Computed values

crystal & space group & measured & method & result \\
\hline
TiNiRuRh & Pmmm, no. 47 & - & r²SCAN & unscreened Drude plasma energy 5.73 eV; minimum principal-axis bare plasma energy ħω_p,min 5.14 eV; lowest plasmon excitation energy 9.55 eV; fraction of incident sunlight absorbed by an opaque specimen 33 %; visible light transmission (VLT) through a 10 nm film 9 %; width of the hyperbolic region 0.00 eV \\
MgGa2HfO6 & R3 & - & r²SCAN & Ga 4s electron count per atom (filled states) 0.5; occupied Ga 4s band center relative to the valence band maximum -5.35 eV; Ga 4p electron count per atom (filled states) 0.8; occupied Ga 4p band center relative to the valence band maximum -3.29 eV; Hf 5d electron count per atom (filled states) 1.6; occupied Hf 5d band center relative to the valence band maximum -2.96 eV \\
Sr2RuNbO6 & I4/m & - & r²SCAN & N(E$_{F}$) 0.27 per eV per atom \\
C$_{16}$H$_{14}$N$_{4}$NiO$_{6}$S$_{4}$ & P-1, no. 2 & volume 11.37 Å³/atom (173 K, diffraction) & r2SCAN+rVV10 & volume 10.6 Å³/atom \\
Ti7Bi3 & C2/m & - & r²SCAN & magnetization M 0.00 μ_B/atom \\
ScMg$_{2}$Rh & P4mm, no. 99 & - & r²SCAN & (ρλ)_max (worst transport axis) 19.7 ×10⁻¹⁶ Ω m² \\
Cs$_{3}$La$_{2}$CeS$_{6}$ & C2/m, no. 12 & - & r2SCAN+rVV10 shifted to the HSE06 gap & refractive index n (λ → ∞) 1.99; electronic dielectric constant 3.97; RI at 589 nm 2.04; zero-frequency electronic birefringence Δn(0) 0.064; birefringence at 589 nm 0.073; Abbe value 27 \\
MgIr$_{3}$ & Imm2, no. 44 & - & r²SCAN & perceptual lightness L* 83; colour parameter a* 1; b* coordinate in CIELAB colour space 0.00; chroma (C*$_{ab}$) 1 \\